First-principles data

## ordered Sn0.25Si0.75 [Imm2], (0 1 0) facet, slab thickness 19.8 Å, H-passivated
N12-SX results
calculated smallest direct gap: 1.034 eV

## copper aluminum ditelluride [Pm], 2D sheet, 3 layers thick
LDA results
calculated smallest direct gap: 0.814 eV
expt.: bulk CuAlTe2 (I-42d): band gap = 2.06 eV (approximate)

## Na2PtTe2 [Cmc2_1], (1 0 0) facet, film thickness 7.8 Å
HSE12s results
calculated smallest direct gap: 1.670 eV

## cesium nonachlorodibismuthate [P321], (10-11) facet, film thickness 10.8 Å
LDA results
calculated smallest direct gap: 3.076 eV
expt.: bulk Cs3Bi2Cl9 (Pnma): smallest direct gap = 4.42 eV (295 K, continuum onset)

## Ca2Ti2SnO8 [C2/m], (1 1 0) facet, film thickness 10.5 Å
HSE12s results
calculated smallest direct gap: 5.229 eV

## vanadium oxytrifluoride [P2_1/c], 2D sheet, 2 layers thick
HISS results
calculated smallest direct gap: 6.427 eV

## Ca2SnTe3 [P-3m1]
HSE06 results
calculated smallest direct gap: 1.771 eV

## Ag4SiSe4 [Cm], (0 1 0) facet, film thickness 13.2 Å
HSE06 results
calculated smallest direct gap: 0.701 eV

## KScSeTe [R3m], (11-20) facet, film thickness 8.2 Å
HSE06 results
calculated smallest direct gap: 2.410 eV

## GaAlBAs3 [Cm]
HSE06 results
calculated smallest direct gap: 1.690 eV
directionally averaged hole effective mass (harmonic mean): 0.208 mₑ

## Al3B2As5 [R3m], (11-20) facet, film thickness 5.6 Å
PBEsol results
remark: doubtful: the cell isn't fully relaxed
calculated smallest direct gap: 0.162 eV

## RbTlS [C2/m], (1 1 0) facet, film thickness 12.6 Å
HSE06 results
calculated smallest direct gap: 2.001 eV

## TaAsO5, (100) film, about 10 Å thick (on the ordered crystal's own axes)
MS0 results
calculated smallest direct gap: 2.750 eV

## K3LaBr6 [R-3], (11-20) surface, 16.5 Å film
SOGGA results
calculated smallest direct gap: 3.255 eV

## ordered In0.4Al0.6P0.8Sb0.2 [R3m], (11-20) facet, film thickness 6.1 Å
sX-LDA results
calculated smallest direct gap: 0.542 eV

## Sr3SSe2 [Immm]
GW (G0W0 from r2SCAN) results
calculated smallest direct gap: 4.180 eV